Computed values

Within r²SCAN, monoclinic WReS$_4$ [#8] (+3% (100) biaxial strain) (remark: doubtful: the average over energy may be far from the value at the Fermi level itself, and can even change the other way) is found to have a N(E) within ~0.2 eV of E$_F$ of 0.426 states/eV per atom. Experiment gives FePt (P4/mmm) an ordered moment of 2.8 μB (for Fe, by neutron diffraction, on a bulk sample). Within GGA-PBE, L10 iron platinum is found to have a N(E) within ~0.2 eV of E$_F$ of 0.668 states/eV per atom, a ⟨v$_F$⟩ of 5.046 10⁵ m/s, a spin polarization near the Fermi level of -41.39 %, a largest on-site spin moment of 2.928 Bohr magnetons, a directionally averaged bare plasma frequency of 6.513 eV and a basal-plane Drude plasma energy ħω_p of 6.758 eV. orthorhombic Si$_3$C$_2$Ge [#44] (-4.5% (001) biaxial strain) was studied in GGA-PBEsol, where its N(E) within ~0.2 eV of E$_F$ equals 0.149 states/eV per atom and its average in-plane stress (tensile positive) equals -14.87 GPa. Within GGA-PBE, hexagonal MoC$_2$ [#180] is found to have a N(E) within ~0.2 eV of E$_F$ of 0.352 states/eV per atom. monoclinic TaWN$_2$ [#8] (constrained to the TaNbN$_2$ lattice) was studied in r²SCAN, where its N(E) within ~0.2 eV of E$_F$ equals 0.467 states/eV per atom. orthorhombic TaTi$_3$Si$_4$ [#47] (uniaxial ε_[100] = +1.6%, ε$_⊥$ = 0) was studied in SCAN, where its N(E) within ~0.2 eV of E$_F$ equals 0.540 states/eV per atom. monoclinic RhCo$_3$ [#11] (-4.5% (100) biaxial strain) was studied in LDA, where its N(E) within ~0.2 eV of E$_F$ equals 1.343 states/eV per atom, its spin polarization near the Fermi level equals 4.09 %, its largest on-site spin moment equals 1.362 Bohr magnetons and its average in-plane stress (tensile positive) equals -21.71 GPa. tetragonal CoNi$_2$Cu$_2$ [#139] was studied in vdW-DF-C09, where its N(E) within ~0.2 eV of E$_F$ equals 1.335 states/eV per atom, its spin polarization near the Fermi level equals -67.44 % and its largest on-site spin moment equals 1.619 Bohr magnetons. Sn2SbAuTe5 [P3m1] (on the lattice of Ge2SbAuTe5) was studied in GGA-PBE, where its N(E) within ~0.2 eV of E$_F$ equals 0.446 states/eV per atom. hexagonal LaY [#187] (+3.6% (0001) biaxial strain) was studied in GGA-PBE (remark: doubtful), where its N(E) within ~0.2 eV of E$_F$ equals 1.886 states/eV per atom and its E$_{strain}$ equals 18.11 meV per atom. Within r²SCAN, orthorhombic Ti$_3$CoPd$_2$Ge$_3$ [#38] (uniaxial ε_[001] = +2%, ε$_⊥$ = 0) is found to have a N(E) within ~0.2 eV of E$_F$ of 0.711 states/eV per atom, an E$_{strain}$ of 4.420 meV per atom and a uniaxial normal stress (compression negative) of 4.675 GPa. Within vdW-DF-cx, monoclinic Cu$_2$H [#12] is found to have a N(E) within ~0.2 eV of E$_F$ of 0.160 states/eV per atom and a ⟨v$_F$⟩ of 9.458 10⁵ m/s. Within GGA-PBEsol, rhombohedral Hf$_5$C$_4$N [#166] (+3.6% biaxial (0001) strain at constant perpendicular cell length) is found to have a N(E) within ~0.2 eV of E$_F$ of 0.151 states/eV per atom, an E$_{strain}$ of 57.67 meV per atom and an average in-plane stress (tensile positive) of 19.84 GPa. hexagonal niobium dicarbide [#191] (constrained to the NbB$_2$ lattice) was studied in WC, where its N(E) within ~0.2 eV of E$_F$ equals 0.507 states/eV per atom and its ⟨v$_F$⟩ equals 7.625 10⁵ m/s. Within GGA-PBEsol, face-centered cubic thallium (applied [001]–[110] shear of +1.5%) is found to have a N(E) within ~0.2 eV of E$_F$ of 0.526 states/eV per atom, a ⟨v$_F$⟩ of 11.82 10⁵ m/s, an E$_{strain}$ of 0.311 meV per atom and a σ$_{shear}$ of 0.133 GPa. hexagonal CuIn$_2$SnO$_6$ [#187] (constrained to the CdIn$_2$SnO$_6$ lattice) was studied in GGA-PBEsol, where its N(E) within ~0.2 eV of E$_F$ equals 0.146 states/eV per atom and its largest on-site spin moment equals 0.608 Bohr magnetons.